Computed values

Cu₂CdSiS₂Se₂ in Fmm2 / BLYP+D3 / formation energy from the elements -0.5 eV per atom
Ti₃MoAl₂ in P-3m1, -1.5% uniaxial strain parallel to [0001] / DFT (PBEsol) / strain energy Es 2.822 meV/atom / uniaxial stress (+ tensile, − compressive) -3.792 GPa
BaMgCu2P2 in P-3m1, +3% biaxial strain in the (10-10) plane / DFT (r2SCAN) / N(E) within ~0.2 eV of EF 0.109 states/eV per atom / strain energy Es 13.29 meV/atom / direction-averaged in-plane stress σip (positive for tension) 3.711 GPa
C₆H₁₀N₂O₄ in Ibam, pressurized to 8 GPa / rVV10 / average volume per atom 7 A^3/atom; vs experimental value: C6H10N2O4 (Ibam) at ambient pressure: volume = 8.17 Å³/atom (293 K, diffraction)
LiCaH₃ in Pm-3m / DFT (PBEsol) / static k value 23
HfTiO4 in P-421m / hybrid DFT (HSE06) / calculated VBM–CBM gap 3.9 eV; vs experimental value: HfTiO4 (orthorhombic, Pbcn): optical gap = 3.42 eV (film, as deposited, indirect allowed transition, XPS Hf:Ti 0.48:0.52, optical absorption)
AgCu₂PTe₄ in Ama2 / DFT (PBEsol) (remark: doubtful: it relaxed to a cell whose proportions differ from the given one's by over 8%) / formation energy from the elements 0.1 eV per atom
Ce5Zn3 in P63/mcm, on the lattice of La5Zn3 / DFT (PBEsol) / total magnetic moment per atom 0.7 Bohr magnetons per atom
NbWRuNi₅ in Pmm2 / DFT (r2SCAN) / longest center-to-vertex distance in the Ni coordination polyhedron 2.661 Å
VW₄Ge₃ in I4/mcm, in the unit cell of VW₄Si₃ / DFT (r2SCAN) / N(E) within ~0.4 eV of EF 0.470 states/eV per atom
Ru in Im-3m / DFT (r2SCAN) / N(E) within ~0.2 eV of EF 1.846 states/eV per atom / Fermi velocity averaged over the Fermi surface 3.892 10⁵ m/s / total energy with respect to the face-centered cubic phase 534.6 meV/atom
Au₂I₄BrCl in Pm / BEEF-vdW / calculated smallest direct gap 0.983 eV